lithium nickel fluoride Li$_{3}$Ni$_{2}$F$_{10}$ (No. 3); r²SCAN+U; ΔH$_{f}$ -2.29 eV atom⁻¹
strontium silver hydride Sr$_{3}$Ag$_{2}$H$_{9}$ (No. 164); GGA-PBEsol; magnetization M 0.00 Bohr magnetons per atom
PNH3Cl3 (P21/m); r²SCAN+D4; mass per unit volume 2.02 g/cc; signed distance to the hull of all other phases (positive above) 97 meV/atom
elpasolite YNaRb$_{2}$F$_{6}$ (No. 225); DD-r²SCANH with spin-orbit coupling; DD-r²SCANH E$_{g}$(min. direct) − E$_{g}$(fundamental) 0.00 eV
intermetallic CsBaBi (No. 216); r²SCAN+rVV10; magnetization M 0.00 Bohr magnetons per atom
sodium bismuth antimonide Na$_{2}$BiSb (No. 123); r²SCAN+rVV10; compression modulus 36 GPa
TaRhSn (F-43m); r²SCAN+rVV10; mass per unit volume 11.57 g/cc; signed distance to the hull of all other phases (positive above) -96 meV/atom; cohesive energy E$_{c}$ 6.40 eV atom⁻¹
HgAl2S4 (I-4); HSE06 under pressure (with r²SCAN's cells and pressures); HSE06 bandgap deformation potential dE_g/dlnV -4.30 eV
YCu3Ga4O12 (C2/m); r²SCAN; cell volume per atom 11.6 Å³/atom
Y4SbO4Br (Cmmm); r²SCAN+rVV10; cell volume per atom 18.7 Å³/atom
potassium cobalt oxide KCoO$_{2}$ (No. 46); r²SCAN+U; site magnetic moment (max.) 2.72 μB; magnetization 0.00 T; ferromagnetic stabilization energy relative to the lowest competing magnetic order -312 meV per magnetic atom
iron(II) titanate (No. 71); r²SCAN+U; ΔH$_{f}$ -2.48 eV atom⁻¹; vs lab value: FeTiO3 (ilmenite, R-3): formation enthalpy -288.5 kcal/mol
Sm4N2S3 (C2/m); r²SCAN+rVV10 (remark: 4f levels left out); computed E$_{gap}$ 1.49 eV
IrFeSbO$_{6}$ (No. 113); r²SCAN; magnetization M 0.00 Bohr magnetons per atom
sphalerite (zinc sulphide); r²SCAN; cell volume per atom 19.6 Å³/atom; vs lab value: volume 19.09 Å³/atom (diffraction)
CdCaBrF$_{3}$ (No. 160); r²SCAN; magnetization M 0.00 Bohr magnetons per atom